Computed values

We ran bond-order (force field) on zinc-blende CdTe (+1% uniaxial strain parallel to [111]) and found that its mean atomic volume is 34.2 Å³ per atom. Measurements on unstrained CdTe (F-43m) find a volume of 34.01 Å³/atom (diffraction).
We ran PET-OMAD-S (machine-learned potential) on ordered In$_{0.2}$Ga$_{0.8}$Sb$_{0.6}$As$_{0.4}$ in #160 and found that its bulk modulus B is 51 GPa.
We ran GGA-PBEsol on barium titanium tin oxide (Ba$_{2}$TiSnO$_{6}$) in #123 (ε$_{biax}$ = +1.5% in the (001) plane) (remark: doubtful) and found that its electron effective mass is 0.67 m_0.
We ran PET-MAD-S 1.6 (machine-learned potential) on SiGe5Sb8 in Pm and found that its mean atomic volume is 31.6 Å³ per atom.
When cesium lithium indium chloride (Cs$_{2}$LiInCl$_{6}$) in #225 is calculated with vdW-DF-C09, the mean atomic volume is 26.8 Å³ per atom. Experimentally, Cs2LiInCl6 (R-3m) has a volume of 28.02 Å³/atom (diffraction).
When ordered Al$_{0.5}$In$_{0.5}$CuO$_{2}$ in #164 (-2.4% equibiaxial strain in (0001), other strain components zero) is calculated with MACE-MPA-0+D3(BJ) (machine-learned potential), the wavenumber of the lowest-lying optical phonon at the Brillouin zone centre (negative if imaginary) is 47.63 cm-1.
When ordered Cd$_{0.5}$Zn$_{0.5}$S in #156 (ε$_{biax}$ = +2.4% in the (10$\bar{1}$0) plane) is calculated with GGA-PBE, the orientationally averaged effective hole mass (harmonic average) is 0.475 m_0, the energy relative to the unstrained structure is 7.626 meV per atom and the mean in-plane stress σ$_{∥}$ (positive = tensile) is 2.344 GPa.
We ran PBE+U on PdCo$_{2}$P$_{2}$O$_{8}$ in #14 and found that its mean atomic volume is 12.0 Å³ per atom.